Simulation summary

According to MACE-MPA-0 (machine-learned potential), TiSiO4 in Cmmm has a volume of 9.3 Å³/atom.
According to SCC-DFTB (tight binding), Si-XII (+2% equibiaxial strain in (0001), other strain components zero) (remark: without LO-TO splitting) has a highest zone-center phonon of 464 cm-1. As measured, unstrained Si (diamond, Fd-3m) has a highest zone-centre phonon of 520.2 cm⁻¹ (single crystal, 298 K, Raman scattering).
At the DFT-PBEsol level, K$_{2}$SbNbO$_{6}$ in P4/mmm, no. 123 ((001) biaxial strain, ε = -2.4%) shows a lattice constant a of 3.891 Å, a lattice constant c of 8.009 Å, a density of 5.325 g/cm³, a mean distance to the nearest neighbour of 2.117 Å, a shortest distance from O to its first shell of neighbours of 1.945 Å and a longest distance from O to its first shell of neighbours of 2.007 Å.
At the DFT-PBE level, Cs$_{2}$KInI$_{6}$ in Fm$\bar{3}$m, no. 225 ((001) biaxial strain, ε = -2.4%) shows a volume of 46.3 Å³/atom.
According to DFT (LDA), TaTiCN in P4/mmm, no. 123 has a formation energy of -1.31 eV/atom.
According to PET-OMat-S (machine-learned potential), ordered PtGe$_{0.5}$Si$_{0.5}$ in P4/mmm, no. 123 (at 2 GPa) has a volume of 15.5 Å³/atom.
At the PBE0@PBE level, ordered In$_{0.5}$Al$_{0.25}$Ga$_{0.25}$N in P3m1, no. 156 (-1.6% uniaxial deformation along [11$\bar{2}$0]) shows a computed smallest direct gap of 2.306 eV.
According to PET-OMat-S (machine-learned potential), Cd$_{3}$PbS$_{2}$Se$_{2}$ in Pm, no. 6 has a shear modulus (Hill average) of 6.88 GPa, a Young's modulus (Hill average) of 19.57 GPa, a Poisson's ratio (Hill average) of 0.423, a longitudinal speed of sound in a polycrystal of 3.139 km/s, a transverse speed of sound in a polycrystal of 1.146 km/s and an elastic Debye temperature of 124.2 K.
According to DFT-PBEsol, CdAl in Pm$\bar{3}$m, no. 221 has a density of states within about 0.2 eV of the Fermi level of 0.425 states/eV per atom.
At the optB88-vdW level, CuGa$_{5}$Se$_{8}$ in F$\bar{4}$3m, no. 216 (cell parameters taken from CuAl$_{5}$Se$_{8}$) shows a density of states within about 0.4 eV of the Fermi level of 0.242 states/eV per atom.
According to DFT (LDA), marcasite-type RuSb2 in Pnnm (+1.2% biaxial strain in the (001) plane) (remark: doubtful: the gap is so narrow that the bands may be crossed or inverted) has a computed band gap of 0.03 eV. In experiments on unstrained RuSb2 (Pnnm), the band gap is 0.3 eV (powder, 300 K, thermal activation of conductivity).
At the SevenNet-l3i5+D3(BJ) (machine-learned potential) level, In4Te5S in Cm shows a formation energy of -0.31 eV/atom.